DFT results

| formula | space group | system | theory | volume per atom [Å³/atom] | experiment |
|---|---|---|---|---|---|
| ordered Ba₀.₅Sr₀.₅In₂O₄ | No. 1 | - | MACE-MPA-0 (machine-learned potential) | 16.6 | - |
| Lu2 S2 Te1 | No. 164 | - | HSE06 | 25.4 | - |
| intermetallic PuSn₂ | No. 65 | - | PBEsol | 24.9 | - |
| Ag1 Al2 Cu1 S2 Te2 | No. 5 | ordering with P1 symmetry, 50% of pairs unlike | HSE06 | 24.2 | - |
| intermetallic CoAl₂Sn₂ | No. 12 | - | PBEsol | 18.7 | - |
| Ga3 P4 Sb1 | No. 156 | - | PBEsol | 22.3 | - |
| Cu2HgSiS2TeSe | P1 | -1.5% biaxial strain in the (001) plane | r2SCAN | 21.9 | - |
| F1 Ge1 H6 N1 | No. 160 | - | r2SCAN+D3(BJ) | 10.0 | - |
| hcp Sc | P63/mmc | - | r2SCAN | 24.9 | volume 25.00 Å³/atom (diffraction) |
| Cl3 Cs2 F2 Zn1 | No. 38 | - | PET-OMAD-S (machine-learned potential) | 26.5 | - |
| bismuth selenide (Bi₄Se₃) | No. 166 | - | GFN1-xTB (tight binding) | 27.7 | - |
| ordered InTe₀.₅Se₀.₅ | No. 187 | ordering with P-6m2 symmetry, 0% of pairs unlike | PET-MAD-S 1.6+D3(BJ) (machine-learned potential) | 32.2 | - |